Simulation summary

Experimentally, Sn3AuBa (I4mm) has a volume of 27.75 Å³/atom (293 K, diffraction). Within PET-OMat-S (machine-learned potential), tetragonal Sn3AuBa (space group No. 107) is found to have an atomic volume of 29 Å³/atom.

tetragonal ZrScN2 (space group No. 123) (under uniaxial strain of -1.5% in the [110] direction) was studied in DFT-PBEsol, where its lowest ω_opt(Γ) (< 0 if imaginary) equals 242.4 cm^-1.

Within OFR2, Ta6BSi2 (space group P-62m) is found to have an atomic volume of 15 Å³/atom.

rhombohedral In5N4P (space group No. 160) was studied in DFT-r2SCAN, where its lattice parameter a equals 3.635 Å, its cell length c equals 45.47 Å, its volumetric mass density equals 6.330 g/cm^3, its ⟨d_NN⟩ equals 2.197 Å, its minimum distance from N to its nearest neighbors equals 2.144 Å and its maximum first-shell bond length around nitrogen equals 2.208 Å.

Within DFT-r2SCAN, tetragonal ordered Mg0.5Hg0.5Se (space group No. 115) (remark: doubtful: two programs disagree under PBEsol) is found to have an average κ_L at room temperature of 1.726 W/m·K, an in-plane (⊥ c) lattice thermal conductivity at room temperature of 1.978 W/m·K, a c-axis lattice thermal conductivity at room temperature of 1.222 W/m·K and a directionally averaged lattice thermal conductivity at room temperature without isotope scattering of 1.749 W/m·K.

Ca2PF (space group Pmmn) (+1% biaxial strain in the (001) plane) was studied in MACE-MPA-0 (machine-learned potential) (remark: without LO-TO splitting), where its highest phonon wavenumber at q = 0 (without LO–TO splitting) equals 322 cm^-1.

Within vdW-DF, orthorhombic AlWTa (space group No. 42) is found to have an average DOS within approximately ±0.2 eV of the Fermi level of 0.431 states/eV per atom.

Within DFT-r2SCAN, trigonal Ti4Mg2CN (space group No. 164) is found to have an average DOS within approximately ±0.2 eV of the Fermi level of 0.610 states/eV per atom.

tetragonal CuW4 (space group No. 139) was studied in DFT-PBEsol, where its lowest ω_opt(Γ) (< 0 if imaginary) equals 94.90 cm^-1, its e-ph resistivity at room temperature (I ∥ ab) equals 75.72 μΩ-cm, its phonon-limited resistivity along the c axis at room temperature equals 69.78 μΩ-cm, its λ equals 0.981 and its average distance an electron travels between collisions at room temperature equals 2.882 nm.

trigonal Hf6N2O (space group No. 162) was studied in DFT-r2SCAN, where its average DOS within approximately ±0.4 eV of the Fermi level equals 0.598 states/eV per atom.

Nb3W5 (space group Im-3m) was studied in DFT-HSE06, where its bulk modulus equals 273 GPa.

Within DFT-PBEsol, triclinic Ga2MgSe2STe (space group No. 1) is found to have an ε(0) of 10.

Within DFT (LDA), trigonal NbTiZr2N4 (space group No. 156) is found to have an average DOS within approximately ±0.2 eV of the Fermi level of 0.400 states/eV per atom.

Within DFT-r2SCAN, In4SiGe3O14 (space group R-3m) is found to have an average electron effective mass of 0.24 m_e.

B4P2AsSb (space group P3m1) was studied in PET-OMat-S (machine-learned potential), where its lowest ω_opt(Γ) (< 0 if imaginary) equals 89.44 cm^-1.

Within DFT-PBEsol, InY4Ga3 (space group P4/mmm) is found to have an average DOS within approximately ±0.2 eV of the Fermi level of 0.444 states/eV per atom, a Hill-averaged shear modulus G_H of 31.68 GPa, a Young's modulus E in the Hill approximation of 82.44 GPa, a C11 of 127.8 GPa, a C12 of 19.06 GPa and a C13 of 60.14 GPa.

MgScCuP2 (space group P3m1) was studied in DFT-HSE06 (remark: doubtful), where its calculated direct gap E_g,dir equals 1.446 eV.

orthorhombic HgAgSr2 (space group No. 38) was studied in DFT-r2SCAN, where its lowest ω_opt(Γ) (< 0 if imaginary) equals 61.45 cm^-1.

trigonal Ti2GeO6 (space group No. 162) was studied in MACE-MPA-0 (machine-learned potential), where its ΔE_f equals -2.6 eV per atom.

Within PBEsol0, cubic AuCaBaSb (space group No. 216) is found to have a calculated VBM–CBM gap of 1.4 eV.

monoclinic SnAuAg4 (space group No. 5) was studied in rev-vdW-DF2, where its ΔE_f equals -0.1 eV per atom.

tetragonal OsLuSi3 (space group No. 107) was studied in DFT-HSE06, where its average DOS within approximately ±0.2 eV of the Fermi level equals 0.318 states/eV per atom, its Hill-averaged shear modulus G_H equals 55.21 GPa, its Young's modulus E in the Hill approximation equals 146.5 GPa, its C11 equals 186.5 GPa, its C12 equals 108.0 GPa and its C13 equals 110.1 GPa.

MgCd3Zn2Se6 (space group P3m1) (+2.4% biaxial strain in the (11-20) plane) was studied in DFT-HSE06, where its atomic volume equals 27 Å³/atom.

Within SOGGA, Na2PbHgCl6 (space group R3) (+1.5% uniaxial strain along [1-100], other dimensions held) is found to have an average high-frequency dielectric constant of 3.849 and a directionally averaged long-wavelength refractive index of 1.962.